* KLaTe2 [R-3m]: PBEsol atomic volume 37.7 Å³/atom [experiment: volume 38.36 Å³/atom (diffraction)]
* Al₂InPAs₂ [P3m1], [1-100] axis strained uniaxially by -1.5%: PBEsol calculated band gap 0.68 eV